Simulation summary

[rev-vdW-DF2+U] NdOs2Al2B (P4/mmm): mean atomic volume = 16.8 Å³/atom
[SevenNet-l3i5 (machine-learned potential)] Cd5OS4 (I-4m2): formation energy = -0.69 eV/atom
[LDA] Ag3Te2 (P-3m1): density of states within about 0.2 eV of the Fermi energy = 0.424 states/eV per atom
[PET-OMat-S (machine-learned potential)] MoNbHfN3 (P312) (remark: without LO-TO splitting): highest optical phonon frequency at Γ = 545 cm^-1
[r²SCAN] antiperovskite Sr3SnO (Pm-3m), +1.2% biaxial strain in the (001) plane: calculated density = 4.760 g cm⁻³, avg. NN distance r_NN = 2.794 Å, min. Sn–1NN distance = 3.649 Å, distance from tin to the furthest atom in its first coordination sphere = 3.683 Å, strain component in the direction normal to (001) = -0.659 %; vs observed: unstrained Sr3SnO (perovskite type, Pm-3m): density = 4.78 g/cm³
[GGA-PBEsol] Zn3Co6Si2Ge (Cmmm): minimum optical phonon frequency ω_min at the Γ point (imaginary modes negative) = 132.0 cm^-1
[PET-OMat-S+D3(BJ) (machine-learned potential)] Cd4ZnSe5 (I-4m2): bulk modulus B = 52 GPa
[HSE06+D3(BJ)] AgTa2F12 (P-1): formation energy = -2.81 eV/atom
[mBEEF] Zr3VN4 (Pmm2): theoretical bandgap = 0.00 eV
[LDA] VW3 (P4/mmm) (remark: doubtful): density of states within about 0.2 eV of the Fermi energy = 0.397 states/eV per atom
[RPA@r2SCAN] Nb2V (P-3m1): formation energy = 0.06 eV/atom
[HSE] cubic ZrBaO3, -2% uniaxial strain along [001]: theoretical bandgap = 4.60 eV; vs observed: unstrained ZrBaO3 (cubic perovskite, Pm-3m): band gap = 5.3 eV
[HSE06@PBE] Zn3SeTe2 (I-4m2): theoretical bandgap = 1.98 eV
[r²SCAN] CuLa (P63/mmc), on the lattice of LaIr: avg. NN distance r_NN = 2.926 Å, Cu-site bond length averaged over the 8 nearest neighbours = 2.944 Å
[GGA-PBEsol] PbSn7O12 (P1): formation energy = -1.38 eV/atom
[AM05] SnCu2 (P4/nmm): density of states within about 0.2 eV of the Fermi energy = 0.313 states/eV per atom
[vdW-DF-cx] CaHN (Pnma): mean atomic volume = 11.1 Å³/atom
[HISS] AlRhIrTa (R3m): theoretical bandgap = 0.00 eV
[LDA] AgCsF6 (R-3m), at 1.5 GPa: mean electronic dielectric constant ε_∞ = 3.053, polarization-averaged long-wavelength refractive index = 1.747, birefringence (n_e − n_o) = -0.073
[MACE-MPA-0 (machine-learned potential)] BaRuGa3 (I4mm): bulk modulus B = 56 GPa
[MN15-L] ordered Ba0.75Ca0.25O (Pm-3m): theoretical bandgap = 2.18 eV
[r²SCAN] SnAgSc (P-6m2), on the lattice of ScAgGa: in-plane ρ_0 × λ (⊥ c) = 16.90 10⁻¹⁶ Ω m², (ρλ)_c = 10.28 10⁻¹⁶ Ω m²
[TPSS] fcc Pd, +1.5% biaxial strain in the (111) plane: mean atomic volume = 15.1 Å³/atom; vs observed: unstrained Pd (Fm-3m): volume = 14.71 Å³/atom (diffraction)
[r2SCAN+rVV10] Ca3SiS (Imma) (remark: doubtful: it includes the strain energy of another functional's geometry): formation energy = -1.16 eV/atom
[r²SCAN] Cu2Ca2SiGe (P-6m2) (remark: doubtful: it relaxed to a cell whose proportions differ from the given one's by over 8%): mean atomic volume = 20.5 Å³/atom
[PBEsol+DMFT] B19 TiAu (Pmma), +0.5% biaxial strain in the (001) plane: max. long-lived d moment (PM state) = 0.584 μB, maximum equal-time d-shell moment = 1.745 μB, effective mass enhancement = 1.623
[GGA-PBEsol] ZnSb2 (I4122), on the lattice of CdSb2 (remark: without LO-TO splitting): highest optical phonon frequency at Γ = 157 cm^-1
[PET-OMat-S (machine-learned potential)] LaCoRh (Imma) (remark: not the ground state): mean atomic volume = 17.6 Å³/atom
[EAM (force field)] CuPt2Ti (I4/mmm): minimum optical phonon frequency ω_min at the Γ point (imaginary modes negative) = 108.2 cm^-1
[HSE06+D3(BJ)] InBiSb2S6 (Cm), at 8 GPa: theoretical minimum direct band gap = 1.028 eV
[r²SCAN] In2AlP2Bi (P-3m1): mean atomic volume = 22.3 Å³/atom
[PET-MAD-S 1.6 (machine-learned potential)] ScCdSn (Cmcm): mean atomic volume = 21.8 Å³/atom